DFT results

zirconium rhodium silicide (Zr4RhSi) [Cmmm] was studied in r²SCAN, where its bulk modulus K equals 133 GPa.
Within r²SCAN, Er3B5O12 [Pmna] is found to have a bulk modulus K of 211 GPa.
zirconium tantalum carbide (Zr2Ta2C3) [C2/m] was studied in r²SCAN, where its bulk modulus K equals 220 GPa.
Within r²SCAN, intermetallic Sc2PdCu2 [I4/mmm] is found to have a bulk modulus K of 116 GPa.
Ca3Ag2Ge [P-3m1] was studied in r²SCAN, where its bulk modulus K equals 45 GPa.
Within r2SCAN+rVV10, intermetallic YNi2Ga2 [P4/nmm] is found to have a bulk modulus K of 125 GPa.
Within r2SCAN+rVV10, indium gallium oxide (In2Ga4O9) [P-3c1] is found to have a bulk modulus K of 215 GPa.
In3PS3 [Cmc2_1] was studied in r²SCAN, where its bulk modulus K equals 36 GPa.
zirconium aluminum nitride (Zr4AlN2) [Cmcm] was studied in r²SCAN, where its bulk modulus K equals 168 GPa.
barium yttrium iron oxide (Ba6Y2Fe4O15) [P2/c] was studied in r2SCAN+U, where its bulk modulus K equals 93 GPa.
Within r2SCAN+rVV10, Bi4Sb3Te [P-3m1] is found to have a bulk modulus K of 37 GPa.
Within r²SCAN, intermetallic CeNi [Cmcm] is found to have a bulk modulus K of 55 GPa. Experiment gives it a bulk modulus of 22 GPa (powder, 298 K, X-ray diffraction in a diamond anvil cell).
TiP2O7 (titanium pyrophosphate) [P2_1] was studied in r2SCAN+U, where its bulk modulus K equals 70 GPa. Measurements on TiP2O7 (Pa-3) find a bulk modulus of 42 GPa.
Within PBEsol, hafnium palladium phosphide (Hf2Pd3P3) [Pnma] is found to have a bulk modulus K of 163 GPa.
Within PBEsol, V2GaN MAX phase is found to have a bulk modulus K of 190 GPa.
Pt8Au [P-3m1] was studied in r2SCAN+rVV10, where its bulk modulus K equals 264 GPa.
Sc6CN2 [C2/m] was studied in r²SCAN, where its bulk modulus K equals 101 GPa.
calcium copper oxide (CaCu6O8) [Fm-3m] was studied in r2SCAN+U, where its bulk modulus K equals 137 GPa.
Ag2Ga2Te3S [C2] was studied in r2SCAN+rVV10, where its bulk modulus K equals 49 GPa.
Within r2SCAN+rVV10, Cs6PbSe4 [P63mc] is found to have a bulk modulus K of 14 GPa.
Within r²SCAN, Mn3Cu5 [Cmmm] is found to have a bulk modulus K of 124 GPa.
calcium vanadium oxide (CaV4O10) [P-1] was studied in r2SCAN+U, where its bulk modulus K equals 57 GPa.
Within r²SCAN, Ru2VSi [Fm-3m] is found to have a bulk modulus K of 274 GPa.
Within r²SCAN, calcium magnesium fluoride (CaMg2F6) [P4_2/mnm] is found to have a bulk modulus K of 92 GPa.
intermetallic MgPd6Tl [Fm-3m] was studied in r²SCAN, where its bulk modulus K equals 147 GPa.
Within r2SCAN+rVV10, Sr3P4 [Fdd2] is found to have a bulk modulus K of 48 GPa.
Within r2SCAN+rVV10, Sc6SbSe4 [Cmcm] is found to have a bulk modulus K of 84 GPa.
intermetallic Hf2Ni [I4/mcm] was studied in r²SCAN, where its bulk modulus K equals 139 GPa.
Co3P (tricobalt phosphide) [I-4] was studied in r²SCAN, where its bulk modulus K equals 213 GPa.
Within r2SCAN+rVV10, barium mercury sulfide (BaHgS2) [Pmc2_1] is found to have a bulk modulus K of 42 GPa.
Within r²SCAN, La3NiGa [Pmc21] is found to have a bulk modulus K of 48 GPa.
Within PBEsol, scandium iridium boride (ScIr3B2) [P6/mmm] is found to have a bulk modulus K of 276 GPa.